DFT results

compound & symmetry & system & theory & result & experiment \\
\hline
OsThH₆ & R-3m & (10-10) in-plane biaxial strain of +2% & r²SCAN+rVV10 & theoretical smallest direct gap 2.831 eV & - \\
PdRuTi₄ & P4/mmm & (001) in-plane biaxial strain of -2% & HISS & lowest optical phonon at the zone centre (negative if imaginary) 105.6 cm⁻¹ & - \\
L12 MnPt3 & Pm-3m & +1.6% biaxial strain in the (110) plane, other dimensions held & r²SCAN+rVV10 & density of states within about 0.2 eV of the Fermi level 0.751 states/eV per atom; mean Fermi velocity 4.570 10⁵ m/s; spin polarisation near the Fermi level 19.23 %; largest spin moment on one atom 4.083 μB & unstrained MnPt3 (Cu3Au type, Pm-3m): ordered moment = 3.6 μB (for Mn, 77 K, neutron diffraction and magnetization) \\
Ga₂MgGeN₄ & I-42m & - & PBEsol & lowest optical phonon at the zone centre (negative if imaginary) 201.6 cm⁻¹; mean electronic relative permittivity 5.534; long-wavelength refractive index (mean over directions) 2.353 & - \\
ordered Ba₀.₈₇₅Sr₀.₁₂₅O & P-6m2 & - & LAK & mean electron effective mass 0.60 electron masses & - \\
wurtzite zinc(II) sulfide & - & (10-10) in-plane biaxial strain of +2% & vdW-DF2 & volume 22.2 Å³ per atom & unstrained ZnS (P63mc): volume = 19.81 Å³/atom (diffraction) \\
RbAgC2 & P4/mmm & - & HSE06 & theoretical band gap 3.64 eV & - \\
YMg₂ & I4/mmm & - & optB88-vdW & density of states within about 0.2 eV of the Fermi level 0.854 states/eV per atom; mean Fermi velocity 4.808 10⁵ m/s & - \\
BFO & R-3c & - & SevenNet-0 (machine-learned potential) & volume 12.2 Å³ per atom & BiFeO3 (R3c): volume = 12.46 Å³/atom (298 K, diffraction) \\
BiTe₂ & P-1 & - & rVV10 & volume 35.9 Å³ per atom & - \\
ordered Mg₀.₄Cd₀.₂Zn₀.₄Te & R3m & - & PET-OMat-S (machine-learned potential) & formation energy -0.62 eV per atom & - \\
SnAgPd₂ & P4/mmm & - & LDA & volume 16.0 Å³ per atom & - \\